Calculated properties

At the GGA-PBE level, an indium dopant on a titanium site (In_Ti) in rhombohedral Mn2TiSnO6 (R3, #146) (1 out of 4) shows an a of 5.311 Å, a c of 14.44 Å, an average nearest-neighbor distance at the 6-coordinate dopant site of 2.202 Å and a volume change per atom of 0.811 %.

According to GGA-PBEsol, a nitrogen dopant on a sulfur site (N_S) in orthorhombic Mg4SSeTe2 (Amm2, #38) (1 out of 4) has an a of 8.342 Å, a cell parameter along the b axis of 8.609 Å, a c of 12.23 Å, an average nearest-neighbor distance at the 4-coordinate dopant site of 2.033 Å and a volume change per atom of -3.736 %.

According to GGA-PBE, TiCrB (P-62m) has an a of 6.061 Å and a c of 3.124 Å.

According to GGA-PBE, a bismuth dopant on a germanium site (Bi_Ge) in tetragonal CaPd2Ge2 (I4/mmm, #139) (-1.5% biaxial strain in the (001) plane (indexed on the ordered cell), 1 in 10) has an a of 4.289 Å, a c of 10.60 Å, an average nearest-neighbor distance at the 5-coordinate dopant site of 2.771 Å and a volume change per atom of 2.360 %.

At the GGA-PBE level, rhombohedral Sr5ZrTi4O15 (R-3m, #166) shows an a of 5.623 Å and a c of 34.53 Å.

According to GGA-PBE, a (010)-cut slab of TaWMo (thickness ≈ 14 Å, indices referred to the ordered cell) has an a of 3.212 Å, a cell parameter along the b axis of 4.588 Å, a mean NN distance of 2.721 Å and a vertical height h between the lowest and highest atoms of 11.21 Å.

According to GGA-PBEsol, Bi substituting for Ti (site 2 of 2) in HfWTi2O8 (Cmm2) (1 in 4) has an a of 6.749 Å, a cell parameter along the b axis of 6.767 Å, a c of 6.199 Å, an average nearest-neighbor distance at the 6-coordinate dopant site of 2.281 Å and a volume change per atom of 5.955 %.

According to GGA-PBEsol, a sulfur dopant on an antimony site (S_Sb) (site 1 of 2) in orthorhombic In3AsSb2 (Imm2, #44) (biaxial ε∥ = -0.75% in (100) ({110} in cubic indices), 10% S) has an a of 4.486 Å, a cell parameter along the b axis of 4.518 Å, a c of 18.93 Å, an average nearest-neighbor distance at the 4-coordinate dopant site of 2.666 Å and a volume change per atom of -0.620 %.

According to GGA-PBEsol, inverse spinel MgGa2O4 (Imma, #74) has an a of 5.826 Å, a cell parameter along the b axis of 5.917 Å and a c of 8.257 Å.

At the LDA level, a mercury dopant on a boron site (Hg_B) in cubic BAl3N4 (P-43m, #215) (1 out of 4) shows an a of 4.250 Å, an average nearest-neighbor distance at the 4-coordinate dopant site of 2.210 Å and a volume change per atom of 5.962 %.

At the GGA-PBEsol level, Ga substituting for Al (site 2 of 2) in ScInAl2O6 (R3) (1 in 8) shows an a of 5.125 Å, a c of 13.33 Å, an average nearest-neighbor distance at the 6-coordinate dopant site of 1.993 Å and a volume change per atom of 1.148 %.

At the GGA-PBEsol level, orthorhombic FeNiB2 (Amm2, #38) shows an a of 2.988 Å, a cell parameter along the b axis of 2.856 Å, a c of 7.266 Å, a ρ_calc of 7.292 g/cc, a mean NN distance of 1.950 Å and a shortest interatomic contact of 1.821 Å.

According to GGA-PBEsol, TaTiSi4 (F222) has an a of 4.778 Å, a cell parameter along the b axis of 8.248 Å, a c of 8.591 Å, a ρ_calc of 6.693 g/cc, a mean NN distance of 2.536 Å and a shortest interatomic contact of 2.519 Å.

At the PBE+D3(BJ) level, 3R-NbS2 (R3m) shows an a of 3.299 Å and a c of 17.62 Å. In experiments on it, a = 3.333 Å (3-layer polytype, powder X-ray diffraction).

According to PBE+D3(BJ), orthorhombic CdHg3I3Br5 (Pmm2, #25) has an a of 4.308 Å, a cell parameter along the b axis of 8.508 Å and a c of 11.74 Å.

According to PBE+D3(BJ), rhombohedral Bi3Se4 (R-3m, #166) has an a of 4.320 Å, a c of 36.62 Å, a ρ_calc of 7.936 g/cc, a mean NN distance of 2.911 Å and an average layer spacing d_avg of 12.21 Å. In experiments on it, a = 4.23, c = 40.5 Å (rhombohedral, related to tetradymite, hexagonal axes, electron diffraction).

According to GGA-PBE, rhombohedral GaBP2 (R3m, #160) (biaxial ε∥ = +1% in (0001) ∥ {111}_cubic) has an a of 3.581 Å and a c of 17.68 Å.

At the GGA-PBEsol level, hexagonal ScInO3 (P6_3/mmc, #194) shows an a of 3.431 Å and a c of 12.54 Å.

At the r²SCAN level, triclinic ordered Si0.75Ge0.25O2 (P1, #1) shows an a of 4.952 Å, a cell parameter along the b axis of 7.084 Å and a c of 7.190 Å.

At the r²SCAN level, MgYTl (P-62m) shows an a of 7.530 Å and a c of 4.630 Å. Experimentally, it has a = 7.505, c = 4.598 Å (diffraction).

According to r²SCAN, trigonal Hf2ZrCN2 (P-3m1, #164) has an a of 3.239 Å and a c of 7.928 Å.

According to GGA-PBE, Sn substituting for In (site 2 of 2) in In2Ga2AlSb5 (Cm) (1 in 6) has an a of 15.05 Å, a cell parameter along the b axis of 4.522 Å, a c of 11.08 Å, an average nearest-neighbor distance at the 4-coordinate dopant site of 2.901 Å and a volume change per atom of 0.912 %.

According to GGA-PBE, a silicon dopant on a phosphorus site (Si_P) (next to 1 Al and 3 Ga) in trigonal GaAl2P3 (P3m1, #156) (Si doping level: 8.33%) has an a of 3.890 Å, a c of 9.632 Å, an average nearest-neighbor distance at the 4-coordinate dopant site of 2.430 Å and a volume change per atom of 0.869 %.

At the GGA-PBEsol level, CdCoO2 (R-3m) shows an a of 3.065 Å, a c of 16.10 Å, a ρ_calc of 7.732 g/cc, a mean NN distance of 2.171 Å and a shortest interatomic contact of 2.117 Å.